First-principles data

PET-OMat-S+D3(BJ) (machine-learned potential) gives trigonal Ga4Se3S [P3m1, no. 156] a cell volume per atom of 24 Å³/atom.
PBEsol predicts that Y5Ni2Bi [I4/mcm] (-2.4% biaxial strain in the (001) plane) has a cell volume per atom of 24 Å³/atom.
PBEsol predicts that cubic FeRhNi2 [F-43m, no. 216] has a cell volume per atom of 12 Å³/atom.
MACE-MPA-0 (machine-learned potential) predicts that monoclinic Co4HfZrSi4 [C2/m, no. 12] has a cell volume per atom of 14 Å³/atom.
Measurements on RbZnF3 (P63/mmc) find a volume of 14.50 Å³/atom (diffraction). PBE+D3 predicts that cubic perovskite RbZnF3 [Pm-3m] has a cell volume per atom of 15 Å³/atom.
In the lab, GaN (P63mc) shows a volume of 11.52 Å³/atom (diffraction). r2SCAN gives wurtzite GaN [P63mc] a cell volume per atom of 11 Å³/atom.
MACE-MPA-0 (machine-learned potential) predicts that rhombohedral Zn2GaIn3O8 [R-3m, no. 166] has a cell volume per atom of 13 Å³/atom.
PBEsol predicts that monoclinic GeSi2 [Cm, no. 8] (+1.5% (001) biaxial strain) has a cell volume per atom of 21 Å³/atom.
MACE-MPA-0 (machine-learned potential) predicts that hexagonal Ni7Al2Ge2 [P-6m2, no. 187] (-1.5% (0001) biaxial strain) has a cell volume per atom of 12 Å³/atom.
PBEsol gives hexagonal ReC2 [P6_3/mmc, no. 194] a cell volume per atom of 10 Å³/atom.
GFN1-xTB (tight binding) predicts that monoclinic Ga3AlP2As2 [Cm, no. 8] (+0.75% [001] uniaxial strain) has a cell volume per atom of 23 Å³/atom.
r2SCAN predicts that cubic Zr4CN3 [Pm-3m, no. 221] (at 7.5 GPa) has a cell volume per atom of 12 Å³/atom.
PET-OMat-S (machine-learned potential) gives CoZnO2 [Cm] (-0.75% biaxial strain in the (001) plane) a cell volume per atom of 12 Å³/atom.
GFN1-xTB (tight binding) gives monoclinic GeSi2N4 [Cc, no. 9] (-0.8% [100] uniaxial strain) a cell volume per atom of 11 Å³/atom.
PBEsol gives trigonal SrMn2P2 [P-3m1, no. 164] a cell volume per atom of 17 Å³/atom.
Experimentally, unstrained RuAs2 (Pnnm) has a volume of 16.61 Å³/atom (diffraction). PBEsol gives marcasite-type RuAs2 [Pnnm] (+2.4% biaxial strain in the (001) plane) a cell volume per atom of 17 Å³/atom.